First-principles data

Within SOGGA, ordered Si₀.₅Ge₀.₁₂₅Sn₀.₃₇₅ in P2 is found to have a mean atomic volume of 25.0 Å³ per atom.

ordered Hf₀.₅Zr₂.₅Rh₂Cu in I4mm was studied in r²SCAN+SOC, where its mean atomic volume equals 17.4 Å³ per atom.

When PtSi (Pnma) is measured, the volume is 14.79 Å³/atom (diffraction). Within DFT (PBEsol), orthorhombic platinum silicide is found to have a mean atomic volume of 14.9 Å³ per atom.

Within HSE06 hybrid DFT, Ti₂Mg in I4/mmm is found to have a mean atomic volume of 18.8 Å³ per atom.

Within r²SCAN+rVV10, Sc₂Zr₂FeRuCo₂ in I4mm is found to have a mean atomic volume of 15.7 Å³ per atom.

SrGaAlTe₄ in P4/nbm was studied in optB88-vdW, where its mean atomic volume equals 33.8 Å³ per atom.

Experiment gives unstrained BeO (P42/mnm) a volume of 6.97 Å³/atom (diffraction). β-beryllium oxide ([110] axis strained uniaxially by +1%) was studied in MN15, where its mean atomic volume equals 7.2 Å³ per atom.

Sr₂CaInC in P4/mmm was studied in HSE06 hybrid DFT, where its mean atomic volume equals 30.9 Å³ per atom.